First-principles data

Crystal	Symmetry	Case	Theory	Result	experiment
GeS (germanium monosulfide)	No. 63	-	r2SCAN+D4	exfoliation energy normalised by in-plane area 13.5 meV/Å^2	-
Cu2BeSnTe4	I-42m	(112) surface	r2SCAN	specific surface energy 0.36 J/m²	-
Nd$_2$Si$_2$O$_7$ (neodymium disilicate)	No. 14	-	a search for hops corrected in HSE06 (with a learned potential, which alone relaxed some or all structures)	HSE06 diffusion barrier for interstitial hydrogen along the most favourable path 1.207 eV	-
Zr$_5$TaSi$_4$	No. 83	(121) face	r2SCAN+rVV10	specific surface energy 2.30 J/m²	-
La$_2$Mn$_3$CuGe$_4$	No. 115	-	r2SCAN	crystal density 6.84 g/cm³; decomposition energy ΔE$_d$ (compound minus competing phases) 15 meV/atom; cohesive energy E$_c$ 4.32 eV per atom; density of states at the Fermi energy 0.53 per eV per atom	-
Y$_{17}$Bi$_6$InO$_{36}$	No. 1	-	HSEsol	total magnetic moment per atom 0.00 Bohr magnetons per atom	-
cubic sodium tungsten bronze Na$_3$W$_4$O$_{12}$	No. 204	-	r2SCAN	G-modulus 111 GPa; Young's modulus 269 GPa	-
ZnGa$_2$SiAs$_4$	No. 121	-	HSE06	calculated minimum direct band gap 1.76 eV	-
alpha-alumina	No. 167	-	G0W0@r2SCAN	calculated G0W0 band gap 9.70 eV	band gap = 9.0 eV (sapphire)
Nb$_4$InC$_3$	No. 194	-	r2SCAN	enthalpy of formation -0.63 eV per atom	-
TaPdGa	No. 194	nonmagnetic calculation	r2SCAN	enthalpy of formation -0.37 eV per atom	-
SrAg$_4$Ga$_8$	No. 139	-	r2SCAN	crystal density 7.38 g/cm³; decomposition energy ΔE$_d$ (compound minus competing phases) 96 meV/atom; cohesive energy E$_c$ 2.86 eV per atom; density of states at the Fermi energy 0.30 per eV per atom	-
Bi$_2$MoO$_6$	No. 29	-	r2SCAN+rVV10	bulk modulus 59 GPa	-
marcasite-type RuTe2	Pnnm	no spin	r2SCAN+rVV10	cell volume per atom 22.9 Å3/atom	RuTe2 (Pnnm): volume = 22.66 Å³/atom (diffraction)
NbNiAs	No. 62	-	r2SCAN	enthalpy of formation -0.59 eV per atom	-
Ba$_3$Cr$_2$S$_6$	No. 167	(32$\bar{5}$4) face	r2SCAN	specific surface energy 0.65 J/m²	-